Calculated properties

Crystal & Symmetry & Theory & Result & expt. \\
\hline
orthorhombic calcium stannate & - & PBE+D3 & lattice parameter a 5.715 Å; b-axis length 7.931 Å; unit-cell edge length c 5.532 Å & a = 3.93 Å (perovskite, cubic perovskite cell, on the paper's own axes) \\
Li$_{2}$WO$_{3}$(TeO$_{3}$) & P2$_{1}$/c & DFT (LDA) & lattice parameter a 5.276 Å; b-axis length 12.720 Å; unit-cell edge length c 8.332 Å; lattice angle β 125.42 ° & - \\
Ag5IO6 & R-3c & r²SCAN+rVV10 & lattice parameter a 5.849 Å; unit-cell edge length c 32.521 Å & a = 5.937, c = 32.147 Å (diffraction) \\
alpha-cesium chloride & Pm-3m & DFT-HSE06 & lattice parameter a 4.177 Å & a = 4.118 Å (CsCl type) \\
rhombohedral LaAlO3 & R-3c & optB88-vdW & lattice parameter a 5.393 Å; unit-cell edge length c 13.155 Å & a = 3.788 Å (pseudocubic, single crystal, pseudocubic cell) \\
CdMoTeO6 & P-421m & optB88-vdW & lattice parameter a 5.314 Å; unit-cell edge length c 9.093 Å & a = 5.284, c = 9.059 Å (powder X-ray diffraction) \\
melilite-type Sr$_{2}$CdGe$_{2}$OS$_{6}$ & - & DFT-r2SCAN & lattice parameter a 9.671 Å; unit-cell edge length c 6.243 Å & a = 9.573 Å (tetragonal) \\
hcp Re & P63/mmc & HSE06+D3 & lattice parameter a 2.724 Å; unit-cell edge length c 4.404 Å & a = 2.76, c = 4.45 Å (hcp (A3), 298 K) \\
MnV2O4 & Fd-3m & rVV10 & lattice parameter a 8.512 Å & a = 8.522 Å (cubic spinel, 298 K) \\
Y2Mo4O15 & P21/c & DFT-HSE06 & lattice parameter a 6.928 Å; b-axis length 9.573 Å; unit-cell edge length c 10.636 Å; lattice angle β 104.84 ° & a = 6.811, b = 9.583, c = 10.512 Å (monoclinic, single crystal, 293 K, single-crystal X-ray diffraction, on the paper's own axes) \\
chalcopyrite silver indium sulfide & I-42d & MS2 & lattice parameter a 5.890 Å; unit-cell edge length c 11.339 Å & a = 5.828, c = 11.19 Å (chalcopyrite, 298 K, low-temperature form) \\
osmium dioxide & P4$_{2}$/mnm & revPBE+D3 & lattice parameter a 4.487 Å; unit-cell edge length c 3.200 Å & a = 4.52, c = 3.2 Å (C4 (rutile) type) \\
hexagonal copper(II) selenide & - & BLYP & lattice parameter a 4.111 Å; unit-cell edge length c 18.080 Å & a = 3.93, c = 17.22 Å (klockmannite) \\
russellite bismuth tungstate & - & PBE+D3 & lattice parameter a 5.493 Å; b-axis length 16.566 Å; unit-cell edge length c 5.493 Å & a = 5.42 Å (russellite, on the paper's own axes) \\
sodium magnesium fluoride & Pnma & BLYP & lattice parameter a 5.594 Å; b-axis length 7.803 Å; unit-cell edge length c 5.448 Å & a = 5.489, b = 7.669, c = 5.362 Å (300 K, diffraction, on the paper's own axes) \\
cerussite (lead carbonate) & Pnma & RPBE & lattice parameter a 6.644 Å; b-axis length 5.322 Å; unit-cell edge length c 8.656 Å & a = 6.141, b = 5.179, c = 8.492 Å (diffraction, on the paper's own axes) \\